Calculated properties

Within rVV10, thallous hexafluorophosphate in R-3m, No. 166 (remark: without LO-TO splitting) is found to have a highest Γ-point phonon frequency of 735 cm⁻¹.

ordered ZnS0.4Se0.6 in Imm2, No. 44 was studied in TPSSh, where its computed energy gap equals 2.41 eV. In experiments on ZnS0.4Se0.6 (alloy, F-43m), the band gap is 2.83 eV (film, optical transmittance).